OFR2 run on AlGaScN3 (P3m1, No. 156) finished: V/N = 9.7 A^3/atom
PET-MAD-S 1.6 (machine-learned potential) run on Al5Pt4Rh (P4/m, No. 83) finished: V/N = 14.3 A^3/atom
SevenNet-l3i5 (machine-learned potential) run on FePdPt2 (P4/mmm) finished: V/N = 14.8 A^3/atom
vdW-DF-cx run on IrTi4 (I4/m, No. 87) finished: V/N = 15.7 A^3/atom
BEEF-vdW run on Nb2CaO6 (C2/m, No. 12), -1% (001) biaxial strain finished: V/N = 14.2 A^3/atom [lab value: unstrained Nb2CaO6 (Pbcn): volume 12.41 Å³/atom (diffraction)]
OFR2 run on Sn2Si3C4Ge (R3m, No. 160), P = 6 GPa finished: V/N = 13.9 A^3/atom
PBEsol run on Ta (Im-3m, No. 229) finished: V/N = 17.6 A^3/atom [lab value: volume 18.06 Å³/atom (diffraction)]
r2SCAN run on KCsTe (F-43m, No. 216) finished: V/N = 53.8 A^3/atom
HSE06 run on AlFeRe2 (Pmmm, No. 47) (remark: doubtful) finished: V/N = 14.0 A^3/atom
HSE06 run on L12 Pt3Fe (Pm-3m, No. 221), uniaxially strained by +1.5% along [110] (remark: not the ground state) finished: V/N = 14.8 A^3/atom [lab value: unstrained Pt3Fe (Pm-3m): volume 14.42 Å³/atom (diffraction)]
r2SCAN+D3(BJ) run on Rh3P3I5Cl (P31m, No. 157) finished: V/N = 24.8 A^3/atom
HSE06 run on AgRbSe (P4/nmm, No. 129) finished: V/N = 28.6 A^3/atom
r2SCAN run on In3Ni3Rh3Sc2Y (Imm2, No. 44) finished: V/N = 16.4 A^3/atom
r2SCAN run on Au4Rb4Se2TeS (Imm2, No. 44) finished: V/N = 33.7 A^3/atom
PBEsol run on Al3PtLa2 (R-3m, No. 166), P = 2 GPa finished: V/N = 20.1 A^3/atom
r2SCAN-L run on CrMoV2 (Fm-3m, No. 225), uniaxially strained by +1.5% along [110] finished: V/N = 13.4 A^3/atom
LDA run on PdMg2H4 (I4/mmm, No. 139) finished: V/N = 8.7 A^3/atom
r2SCAN run on CrNb2CN2 (Immm), +1.5% biaxial strain in the (010) plane finished: V/N = 10.6 A^3/atom
PET-MAD-S 1.6 (machine-learned potential) run on Co3Si (P6_3/mmc, No. 194) finished: V/N = 10.1 A^3/atom
MACE-MPA-0 (machine-learned potential) run on TiN (P63/mmc), started as NiAs type finished: V/N = 9.9 A^3/atom [lab value: TiN (Fm-3m): volume 9.49 Å³/atom (diffraction)]
r2SCAN+D3(BJ)-ATM run on BiMgKCl6 (P312, No. 149) finished: V/N = 29.4 A^3/atom
AM05 run on RuO2 (P4_2/mnm, No. 136), uniaxially strained by +0.5% along [100] finished: V/N = 10.3 A^3/atom [lab value: unstrained RuO2 (P42/mnm): volume 10.46 Å³/atom (diffraction)]
r2SCAN run on Sc2ZnTiO6 (R-3) finished: V/N = 11.2 A^3/atom
r2SCAN run on ZnHgCdS3 (Cm, No. 8) finished: V/N = 23.5 A^3/atom
WC run on Mg4ZnSe5 (I4/m) finished: V/N = 20.3 A^3/atom
r2SCAN run on CsNa2Bi (Pmmn), at 3 GPa finished: V/N = 30.2 A^3/atom
HSE06+D3(BJ) run on BiAsSe (C2/m, No. 12), P = 1.5 GPa finished: V/N = 25.2 A^3/atom
mBEEF run on geversite (PtSb2), -0.75% (001) biaxial strain finished: V/N = 21.9 A^3/atom [lab value: unstrained PtSb2 (Pa-3): volume 22.28 Å³/atom (diffraction)]
PBEsol run on AuV (P4/nmm, No. 129), P = 4 GPa finished: V/N = 14.7 A^3/atom
r2SCAN run on CdSiP2 (I-42d, No. 122), uniaxially strained by +1% along [100] finished: V/N = 21.3 A^3/atom
HSE06 run on Ba2SnOS3 (Immm) finished: V/N = 24.1 A^3/atom
HSEsol run on Ni2TiSi2 (I4/mmm, No. 139) finished: V/N = 12.4 A^3/atom